Calculated properties

Crystal, Space group, Case, observed, Theory, Remark, Result
SnAuLi2, F-43m, "(110) surface, 9.1 Å film", -, PBE+D3, -, calculated band gap 0.00 eV
ordered NaCl0.6Br0.4, C2/m, "(100) surface, 18.2 Å film", -, GGA-PBEsol, -, ionization potential 6.46 eV
Sb2Te3, R-3m, "2D sheet, 3 layers", -, HSE, -, ionization potential 4.74 eV
akimotoite (MgSiO3), R-3, "(0001) surface, 13.7 Å film", "bulk MgSiO3 (enstatite, Pbca): band gap = 8.8 eV (300 K, normal-incidence specular reflectance)", TPSS, -, calculated band gap 4.25 eV
ordered Ta0.4Nb0.6N, C2, "(100) surface, 15.5 Å film", -, GGA-PBE, -, mean distance to the nearest neighbour 2.174 Å; distance between the film's outermost nuclei 14.44 Å; shortest distance between two atoms 1.993 Å
ZrHfGe2O8, I-4, -, -, SevenNet-0 (machine-learned potential), -, shear modulus (Hill average) 79.61 GPa; Young's modulus (Hill average) 211.8 GPa; highest zone-centre vibration of the computed cell 725.0 cm⁻¹; energy of mixing from HfGeO4 and ZrGeO4 in the I41/a structure 0.339 meV/atom; Poisson's ratio (Hill average) 0.331; longitudinal speed of sound in a polycrystal 6.688 km/s
NbTa2C3, Immm, "(001) surface, 9.5 Å film", -, GGA-PBE, -, mean distance to the nearest neighbour 2.173 Å; distance between the film's outermost nuclei 7.956 Å; shortest distance between two atoms 2.099 Å
gamma-CuTi-type AgTi, -, "(100) surface, 5.7 Å film", -, GGA-PBEsol, -, mean distance to the nearest neighbour 2.722 Å; distance between the film's outermost nuclei 4.285 Å; shortest distance between two atoms 2.636 Å
CdZnTe2, R3m, "(11-20) surface, 9.0 Å film", -, GGA-PBE, -, calculated band gap 1.54 eV
MoSTe, -, "neutral Te-site vacancy in a sheet, under +1% of biaxial strain in its plane, 36-atom cell", -, HSE, -, calculated widest gap near the Fermi level 1.076 eV; calculated gap between filled and empty levels 1.076 eV
Ga5PAs2Sb2, R3m, "(11-20) surface, 4.1 Å film", -, HSE03, -, calculated band gap 1.83 eV
CoRuSi2Sb2, R3m, -, -, SevenNet-l3i5 (machine-learned potential), -, bulk modulus 133 GPa
ScLaSi, I4/mmm, "(100) surface, 6.5 Å film", -, WC, -, work function 2.55 eV
Ga3AlTe2Se2, P3m1, -, -, PBE+D3(BJ), -, bulk modulus 29 GPa
AuNaSe, P63/mmc, "(11-20) surface, 6.6 Å film", -, GGA-PBEsol, -, surface energy 0.32 J/m²
Cd3Mg3S3Te2Se, P31m, "(10-10) surface, 6.5 Å film", -, RPBE, -, electron affinity 3.32 eV
ordered Sc0.8Al0.2N, C2/m, -, -, GGA-PBE, -, volume 10.9 Å³ per atom
AlGa2N3, Cmc21, "neutral Ga-on-Al antisite defect, 24-atom cell, from the pure elements", -, GGA-PBEsol, -, formation energy 1.78 eV
C49 TiSi2, -, "(001) surface, 5.3 Å film", -, DFT-LDA, -, density of states within about 0.2 eV of the Fermi level 0.468 states/eV per atom
tetrataenite (NiFe), -, "(110) surface, 8.7 Å film", -, AM05, -, net magnetic moment 1.68 μB per atom
CrCoS2Br2, -, sheet, -, r²SCAN, -, electron affinity 5.80 eV
SnPb4Se5, R-3m, "(010) surface, 6.4 Å film", -, LAK, doubtful: it includes the strain energy of another functional's geometry, surface energy 0.47 J/m²
Ta2WMoP4, Cm, "As substituting for P (next to 2 Mo and 4 Ta), 12.5% As", -, GGA-PBE, -, density of states within about 0.4 eV of the Fermi level 0.411 states/eV per atom
tetragonal PtO, -, "(101) surface, 8.0 Å film", -, GGA-PBEsol, -, work function 5.59 eV
fluorite-type CoSi2, Fm-3m, "(110) surface, 9.5 Å film", CoSi2 (Fm-3m): work function = 4.77 eV (photoemission in ultrahigh vacuum), GGA-PBE, -, work function 4.89 eV
LaB5C, P4mm, -, -, GGA-PBE, -, volume 9.8 Å³ per atom
α-Al, -, "(311) surface, 8.5 Å film", -, DFT-LDA, -, density of states within about 0.2 eV of the Fermi level 0.445 states/eV per atom
RuPtNi4Si6, I-42m, -, -, GGA-PBEsol, -, calculated band gap 0.00 eV
InSbSe3, -, 2D sheet, -, DFT-LDA, -, work function 5.30 eV
Ga3InAl2Sb6, P31m, "(10-10) surface, 13.1 Å film", -, GGA-PBEsol, -, mean distance to the nearest neighbour 2.651 Å; distance between the film's outermost nuclei 11.78 Å; shortest distance between two atoms 2.607 Å
spinel Cr2CuSe4, -, -, a = 10.365 Å (spinel), DFT-LDA, -, lattice constant a 10.09 Å
Sn2CSi, P3m1, -, -, SevenNet-l3i5 (machine-learned potential), -, volume 21.8 Å³ per atom